DFT results

With MS0, we obtain for arsenic at the sulfur position in SnPbLi2S2Se2 (space group No. 5) (1 in every 8 substituted) a calculated widest gap near the Fermi level of 1.132 eV and a calculated gap between filled and empty levels of 0.380 eV.
Calculations on PtCoF6 (space group No. 148) with r²SCAN+rVV10 yield a calculated widest gap near the Fermi level of 1.365 eV and a calculated gap between filled and empty levels of 1.365 eV.
Calculations on a neutral sulfur-on-selenium antisite in Mo3S5Se (space group No. 156) (periodic cell with 36 atoms) with hybrid DFT (HSE06) yield a calculated widest gap near the Fermi level of 1.142 eV and a calculated gap between filled and empty levels of 1.142 eV.
Calculations on antimony at the sulfur position (site 4 of 4) in HgCd4S4Se (space group No. 1) (1 in every 16 substituted) with DFT (PBEsol) (remark: doubtful: the moment doesn't fit the electron count, so bands are partly filled on this k-mesh) yield a calculated widest gap near the Fermi level of 0.206 eV and a calculated gap between filled and empty levels of 0.000 eV.
With hybrid DFT (HSE06), we obtain for Nb3HfO6 (space group No. 148) a calculated widest gap near the Fermi level of 2.028 eV and a calculated gap between filled and empty levels of 2.028 eV.
Calculations on hafnium at the niobium position in tetragonal lanthanum orthoniobate (1 in every 8 substituted) with HISS yield a calculated widest gap near the Fermi level of 6.057 eV, a calculated gap between filled and empty levels of 0.000 eV, a net spin moment of the cell of 1 μB and a largest spin moment on one atom of 0.165 μB. In the lab, undoped LaNbO4 (monoclinic fergusonite, C2/c) shows a band gap of 4.35 eV (powder, UV-vis diffuse reflectance).
With optB88-vdW, we obtain for silver at the strontium position (4-fold site) in strontium hafnium oxide (SrHfO3) (space group No. 63) (1 in every 8 substituted) a calculated widest gap near the Fermi level of 3.641 eV and a calculated gap between filled and empty levels of 0.260 eV. Measurements on undoped SrHfO3 (cubic perovskite, Pm-3m) find a band gap of 6.1 eV.
Calculations on germanium at the oxygen position (site 2 of 3) in barium metaniobate (BaNb2O6) (space group No. 55) (1 in every 24 substituted) with AM05 yield a calculated widest gap near the Fermi level of 1.838 eV and a calculated gap between filled and empty levels of 0.672 eV. In experiments on undoped BaNb2O6 (C2221), the band gap is 3.84 eV (powder, diffuse reflectance).